Simulation summary

Co2CuAl3 [P4/mmm], -0.75% biaxial strain in the (100) plane by r²SCAN => density of states within about 0.2 eV of the Fermi energy 0.376 states/eV per atom, E_strain 1.224 meV per atom, mean in-plane stress σ∥ (positive = tensile) -2.238 GPa
cubic PoSe3 [Im-3m, #229], +2.25% biaxial strain in the (001) plane by HSE06 => density of states within about 0.2 eV of the Fermi energy 0.590 states/eV per atom, mean Fermi velocity ⟨vF⟩ 11.96 10⁵ m/s
monoclinic La4SnPTe2 [P2/m, #10] by BEEF-vdW => density of states within about 0.2 eV of the Fermi energy 0.420 states/eV per atom
tetragonal YCu4Al2 [I4/mmm, #139] by PBEsol => density of states within about 0.2 eV of the Fermi energy 0.378 states/eV per atom
rhombohedral HfTi3C3Si [R3m, #160] by r²SCAN => density of states within about 0.2 eV of the Fermi energy 0.269 states/eV per atom
tetragonal Y4AlBi5 [I4/m, #87] by PBEsol => density of states within about 0.2 eV of the Fermi energy 0.403 states/eV per atom
Ti3MoCu2 [P-3m1], on the lattice of Ti3MoAl2 by MS-PBEl => density of states within about 0.2 eV of the Fermi energy 1.183 states/eV per atom
TaW4V4 [I4/mmm] by r²SCAN => density of states within about 0.2 eV of the Fermi energy 0.953 states/eV per atom, G_Hill 56.62 GPa, Young's modulus (Voigt–Reuss–Hill average) 157.8 GPa, single-crystal elastic constant C11 366.3 GPa, single-crystal elastic constant C12 187.3 GPa, single-crystal elastic constant C13 186.4 GPa
monoclinic AgSnGe2Te4 [P2/m, #10], +0.75% uniaxial strain along [010] by PBEsol => density of states within about 0.2 eV of the Fermi energy 0.435 states/eV per atom, E_strain 0.301 meV per atom, uniaxial stress (tension positive) 0.439 GPa
Li2CaAg2As2 [R-3m], +1.5% uniaxial strain along [0001], other dimensions held by LAK => density of states within about 0.2 eV of the Fermi energy 0.053 states/eV per atom
cubic MnAgCuAl [F-43m, #216], -2% biaxial strain in the (001) plane by mBEEF => density of states within about 0.2 eV of the Fermi energy 0.344 states/eV per atom, mean Fermi velocity ⟨vF⟩ 7.995 10⁵ m/s, electron spin polarization in an energy window around EF -24.54 %, highest spin magnetic moment among all atomic sites 3.965 μ_B
trigonal Hf3B2N [P-3m1, #164], +1.2% uniaxial strain along [0001] by r2SCAN+SOC => density of states within about 0.2 eV of the Fermi energy 0.280 states/eV per atom
orthorhombic Hf2Ti2In [Pmmm, #47], -1% biaxial strain in the (001) plane by PBEsol => density of states within about 0.2 eV of the Fermi energy 1.331 states/eV per atom, mean in-plane stress σ∥ (positive = tensile) -1.258 GPa
tetragonal Sr2Ni3Sb4 [P-4m2, #115] by LDA => density of states within about 0.2 eV of the Fermi energy 0.499 states/eV per atom
TaFe2Al [P4/mmm], on the lattice of VFe2Al by r²SCAN => density of states within about 0.2 eV of the Fermi energy 0.264 states/eV per atom, mean Fermi velocity ⟨vF⟩ 3.037 10⁵ m/s
tetragonal Mg5NiIn [P4/mmm, #123], -0.75% biaxial strain in the (001) plane by N12 => density of states within about 0.2 eV of the Fermi energy 0.383 states/eV per atom, mean in-plane stress σ∥ (positive = tensile) -0.276 GPa
Y4Sb3S [Pmm2], +1.5% biaxial strain in the (100) plane by PBEsol => density of states within about 0.2 eV of the Fermi energy 0.374 states/eV per atom, E_strain 4.645 meV per atom, mean in-plane stress σ∥ (positive = tensile) 1.834 GPa
tetragonal Au3BiSe4 [I-42m, #121] by PBEsol => density of states within about 0.2 eV of the Fermi energy 0.598 states/eV per atom
tetragonal La2Ni3MnPb4 [P-4m2, #115] by MS-B86bl (remark: not the ground state) => density of states within about 0.2 eV of the Fermi energy 0.628 states/eV per atom, highest spin magnetic moment among all atomic sites 3.989 μ_B
tetragonal EuMnAlIn2 [P4/mmm, #123] by r²SCAN => density of states within about 0.2 eV of the Fermi energy 0.975 states/eV per atom, electron spin polarization in an energy window around EF 66.31 %, highest spin magnetic moment among all atomic sites 6.520 μ_B
MoRuCoSi3 [Pmm2] by MS2 => density of states within about 0.2 eV of the Fermi energy 0.456 states/eV per atom
trigonal HfSTe [P3m1, #156] by SCAN => density of states within about 0.2 eV of the Fermi energy 0.140 states/eV per atom
rhombohedral HfZrV2N4 [R3m, #160] by PBEsol => density of states within about 0.2 eV of the Fermi energy 0.616 states/eV per atom
tetragonal Cu4Si [I4/m, #87], +1% uniaxial strain along [110], other dimensions held by r²SCAN => density of states within about 0.2 eV of the Fermi energy 0.245 states/eV per atom
orthorhombic TaMo7 [Immm, #71] by HSE06 => density of states within about 0.2 eV of the Fermi energy 0.410 states/eV per atom
tetragonal manganese(II) telluride (MnTe) [P4/nmm, #129], on the lattice of CoTe by rVV10 => density of states within about 0.2 eV of the Fermi energy 0.791 states/eV per atom, mean Fermi velocity ⟨vF⟩ 2.686 10⁵ m/s, electron spin polarization in an energy window around EF 25.76 %, highest spin magnetic moment among all atomic sites 1.710 μ_B; vs observed: unstrained MnTe (P63/mmc): ordered moment 4.35 μB (single crystal, for Mn, single-crystal neutron diffraction at 90 K)
tetragonal Nb2VSi2 [P4/mbm, #127] by PBEsol => density of states within about 0.2 eV of the Fermi energy 0.771 states/eV per atom
hexagonal NbNi7 [P-6m2, #187] by HSE06 => density of states within about 0.2 eV of the Fermi energy 0.436 states/eV per atom, G_Hill 80.66 GPa, Young's modulus (Voigt–Reuss–Hill average) 215.5 GPa, single-crystal elastic constant C11 342.1 GPa, single-crystal elastic constant C12 169.8 GPa, single-crystal elastic constant C13 138.0 GPa
monoclinic W2Ru3Ni [Cm, #8], +1.2% biaxial strain in the (100) plane by r2SCAN+SOC => density of states within about 0.2 eV of the Fermi energy 1.034 states/eV per atom
orthorhombic Mn5Ni [Amm2, #38], +3% uniaxial strain along [010], other dimensions held by r²SCAN => density of states within about 0.2 eV of the Fermi energy 1.293 states/eV per atom, E_strain 11.89 meV per atom, uniaxial stress (tension positive) 11.91 GPa
tetragonal Hf3FeIr2 [P4/mmm, #123], on the lattice of Hf3FeCo2 by MS0 => density of states within about 0.2 eV of the Fermi energy 0.697 states/eV per atom, electron spin polarization in an energy window around EF 21.60 %, highest spin magnetic moment among all atomic sites 1.213 μ_B
cubic Ni2CuZn [Fm-3m, #225] by r²SCAN => density of states within about 0.2 eV of the Fermi energy 0.257 states/eV per atom, mean Fermi velocity ⟨vF⟩ 6.371 10⁵ m/s